Calculated properties

rubidium tantalum chloride (Rb₂TaCl₆) (Fm3̄m)
functional: PBEsol
volume per atom: 27.4 Å³/atom

magnesium pyrovanadate (C2/m), (100)-plane biaxial strain: -1.5%
functional: PBEsol
volume per atom: 11.9 Å³/atom
measured: unstrained Mg2V2O7 (P-1): volume = 12.13 Å³/atom (diffraction)

intermetallic Zn₄Cu (I4/mmm)
functional: PBEsol
volume per atom: 13.3 Å³/atom

CN₂Nb₃ (Amm2)
functional: rev-vdW-DF2
volume per atom: 11.7 Å³/atom

InLaOSe₂ (P4/nmm)
functional: HSE06
volume per atom: 23.0 Å³/atom

intermetallic CaZn₃Au₄ (P4/mmm)
functional: PET-MAD-S 1.6 (machine-learned potential)
volume per atom: 17.6 Å³/atom

AgAl₂CuSe₂Te₂ (P1)
functional: r2SCAN+SOC
volume per atom: 25.9 Å³/atom

K₄SeTe (P4/mmm)
functional: vdW-DF-cx
volume per atom: 41.2 Å³/atom

PdAuAgIn (I-4m2), -3.6% biaxial strain in the (100) plane
functional: HISS
volume per atom: 17.0 Å³/atom

magnesium zinc selenide (MgZnSe₂) (R3m)
functional: MACE-MPA-0 (machine-learned potential)
volume per atom: 25.5 Å³/atom

SrGeNb2O8 (C2/m)
functional: PET-OMAD-S (machine-learned potential)
volume per atom: 15.1 Å³/atom

Cs₂S₂Se (Cmc2₁)
functional: PBEsol
volume per atom: 33.2 Å³/atom

S₆Sn₃Te₂Ti (P3m1)
functional: optPBE-vdW
volume per atom: 25.5 Å³/atom

cesium barium bismuth antimonide (Cs₂Ba₂BiSb) (P4̄m2)
functional: HSE06
volume per atom: 53.8 Å³/atom

SbScSeTe₂ (C2/m)
functional: BEEF-vdW
volume per atom: 32.3 Å³/atom

RhIn2 (Cmc21), +1.5% uniaxial strain along [001]
functional: MACE-MPA-0 (machine-learned potential)
volume per atom: 23.0 Å³/atom